Simulation summary

tetragonal Bi2O2Se [#139], -1.6% (001) biaxial strain; HSE06@PBE; calculated minimum direct band gap: 2.273 eV
Cs2SnI6 [Fm-3m], +2% uniaxial strain along [001]; HSE06; calculated energy band gap: 0.95 eV
cubic PbZrO3 [Pm-3m]; RPBE; calculated energy band gap: 2.32 eV
corundum-type In2O3, +2% (11-20) biaxial strain; PET-OMat-S+D3(BJ) (machine-learned potential); average volume per atom: 13.3 Å³ per atom [measured: unstrained In2O3 (R-3c): volume = 12.61 Å³/atom (diffraction)]